Computed values

Formula & Space group & Case & Theory & Remark & Result & experimental value \\
\hline
Hf8GaN4 & I4/m & - & DFT-r2SCAN & - & DOS near E_F (about ±0.4 eV) 0.420 states/eV per atom & - \\
orthorhombic Al5As3Se3 & Pmm2 & at 1.5 GPa & DFT-r2SCAN & - & electron band mass 0.33 m_0 & - \\
monoclinic ZnHg2S2Se & C2 & - & DFT (LDA) & - & enthalpy of formation -0.39 eV per atom & - \\
BaBiO3 & Pm-3m & - & PET-MAD-S 1.6 (machine-learned potential) & - & average volume per atom 16.5 Å³/atom & BaBiO3 (C2/m): volume = 16.51 Å³/atom (diffraction) \\
rhombohedral Te3As4 & R-3m & -1.2% biaxial strain in the (0001) plane & SCAN+rVV10 & - & average volume per atom 24.7 Å³/atom & - \\
SnMo3S7Te & P3m1 & +1.5% shear strain between [1-100] and [0001] & r²SCAN+D3(BJ) & - & total energy per atom referenced to zero strain 0.063 meV per atom; shearing stress (τ) 0.102 GPa & - \\
rhombohedral CaZrN2 & R-3m & - & DFT-PBEsol & without LO-TO splitting & top zone-centre optical mode 603 1/cm & - \\
tetragonal BaCuSeF & P4/nmm & - & GW (G₀W₀@HSE06) & - & calculated direct band gap 2.846 eV & band gap = 3.0 eV (298 K, bulk sample, undoped) \\
rhombohedral EuHg & R-3m & - & PET-OMat-S (machine-learned potential) & doubtful: it relaxed to a cell whose proportions differ from the given one's by over 8% & bulk elastic modulus 28 GPa & - \\
rhombohedral Sr2PtAl & R3m & - & MS-PBEl & - & average volume per atom 34.6 Å³/atom & - \\
orthorhombic V4WCr3N4 & Amm2 & - & MACE-MPA-0 (machine-learned potential) & - & VRH shear modulus G 84.58 GPa; E_VRH 214.1 GPa; ν_VRH 0.266; longitudinal wave velocity of the polycrystalline aggregate 5.697 km/s; transverse elastic wave velocity in the polycrystal 3.219 km/s; Debye characteristic temperature from elastic data 492.1 K & - \\
hexagonal dilithium peroxide & - & -1.5% biaxial strain in the (10-10) plane & DFT-r2SCAN & - & average volume per atom 7.7 Å³/atom & unstrained LiO (P63/mmc): volume = 8.37 Å³/atom (diffraction) \\